Simulation summary

With r²SCAN+rVV10, we obtain for MoCrN₂ in P3m1 a net magnetic moment μ of 0.46 μ_B/atom.
With DFT-PBEsol, we obtain for NiMgKO₆I in P312 (+3.6% equibiaxial strain in (0001)) a net magnetic moment μ of 0.20 μ_B/atom.
With DFT-PBE, we obtain for InAgPdFe in F4̄3m a net magnetic moment μ of 0.77 μ_B/atom.
With DFT-PBEsol, we obtain for Ni₃Co₄Fe₇ in P4/mmm (-0.75% [001] uniaxial strain) a net magnetic moment μ of 1.98 μ_B/atom.
With LAK, we obtain for C14 Laves phase Fe₂Ti ((0001) plane strained biaxially by -4.5%, remaining dimensions unchanged) (remark: doubtful) a net magnetic moment μ of 1.06 μ_B/atom.
With DFT-r2SCAN, we obtain for TaTiO₄ in Cmmm a net magnetic moment μ of 0.14 μ_B/atom.
Calculations on Mn₂SrAs₂ in P3̄m1 (collinear AFM, moments changing sign from one (112̄0) plane to the next) with HSE03 yield a net magnetic moment μ of 0.00 μ_B/atom.
Calculations on RuNbO4 in Cmmm (+2.4% biaxial strain in the (100) plane, other dimensions held) with DFT-PBE yield a net magnetic moment μ of 0.02 μ_B/atom.
Calculations on ferrous chloride in P4₂/mnm with DFT-PBEsol (remark: not the ground state) yield a net magnetic moment μ of 1.33 μ_B/atom. Experimentally, FeCl2 (R-3m) has a saturation moment per atom of 1.467 μB (single crystal, in a saturating field, 4.2 K, saturation magnetisation above the metamagnetic transition).
With LAK, we obtain for Ag₂Ru in Fm3̄m a net magnetic moment μ of 0.70 μ_B/atom.
With DFT-PBEsol, we obtain for BiMn₂CuSe₄ in Cm (-2% [010] uniaxial strain) a net magnetic moment μ of 0.00 μ_B/atom.
With rSCAN, we obtain for RuCo in P6₃/mmc a net magnetic moment μ of 1.07 μ_B/atom.
Calculations on AlFeBi₂O₆ in R3 (+3% equibiaxial strain in (0001)) with vdW-DF-cx (remark: not the ground state) yield a net magnetic moment μ of 0.50 μ_B/atom.
Calculations on Ni3Au in Fm-3m with r²SCAN+rVV10 yield a net magnetic moment μ of 0.47 μ_B/atom. In experiments on Ni0.75Au0.25 (alloy, Fm-3m), the saturation moment per atom is 0.32 μB (quenched solid solution, from saturation magnetisation extrapolated to 0 K).
Calculations on Ru₂GdSi₂ in I4/mmm with PBEsol+U yield a net magnetic moment μ of 1.44 μ_B/atom. As measured, it has a saturation moment per atom of 1.4 μB (ThCr2Si2-type tetragonal, forced ferromagnetic, single crystal, 5 K, magnetization).
Calculations on TiCa₃CAs₂ in P6̄m2 (1 GPa) with optB88-vdW (remark: not the ground state) yield a net magnetic moment μ of 0.17 μ_B/atom.
With DFT-PBEsol, we obtain for L12 FeNi₃ a net magnetic moment μ of 1.19 μ_B/atom. Experiment gives it a saturation moment per atom of 1.2 μB (Cu3Au type, 0 K, ordered state).
Calculations on Ru₂CaBaO₆ in I4̄2m (in the SrCaRu₂O₆ lattice) with SCAN yield a net magnetic moment μ of 0.00 μ_B/atom.
With DFT-r2SCAN, we obtain for AuMn in Pm3̄m (+1% [001] uniaxial strain) a net magnetic moment μ of 0.00 μ_B/atom.
With DFT-PBE, we obtain for titanium trifluoride in R3̄c (in the InF₃ lattice) a net magnetic moment μ of 0.25 μ_B/atom.
With RPBE, we obtain for manganese telluride in I4̄m2 (6 GPa) a net magnetic moment μ of 0.00 μ_B/atom.
With DFT-PBEsol, we obtain for NiPd₂Mn in Pmm2 (sheared by +5.4% between the [100] and [010] axes) a net magnetic moment μ of 1.14 μ_B/atom.
With PBE+U, we obtain for BaBi2Mn2O8 in R-3 a net magnetic moment μ of 0.00 μ_B/atom.
With DFT-PBEsol, we obtain for iron tellurate in P4₂/mnm (magnetic ordering: ferromagnetic) a net magnetic moment μ of 0.29 μ_B/atom.
With DFT (LDA), we obtain for VTiWNbO₈ in Cm a net magnetic moment μ of 0.12 μ_B/atom.
With PW91, we obtain for MnAuC₂O₆ in R3̄ a net magnetic moment μ of 0.40 μ_B/atom.
With PW91, we obtain for MoV₂NbO₆ in R3 (remark: doubtful) a net magnetic moment μ of 0.24 μ_B/atom.
With DFT-r2SCAN, we obtain for BiFePbO5 in C2/m a net magnetic moment μ of 0.00 μ_B/atom.
With DFT-r2SCAN, we obtain for GaMn₃ in Pm3̄n a net magnetic moment μ of 2.89 μ_B/atom. When GaMn3 (D0_22, I4/mmm) is measured, the saturation moment per atom is 0.1 μB.
With vdW-DF-cx, we obtain for NiPS3 in C2/m (+3% uniaxial strain along [100], other dimensions held) (remark: not the ground state) a net magnetic moment μ of 0.28 μ_B/atom.
With DFT-r2SCAN, we obtain for HfZrVS6 in P3m1 a net magnetic moment μ of 0.20 μ_B/atom.
Calculations on silver chromium diselenide in R3m (collinear AFM, moments changing sign from one (101̄0) plane to the next) with mBJ yield a net magnetic moment μ of 0.00 μ_B/atom. In the lab, AgCrSe2 (hexagonal delafossite-type, polar R3m) shows a saturation moment per atom of 0.7 μB (single crystal, in a saturating field, pulsed-field magnetization).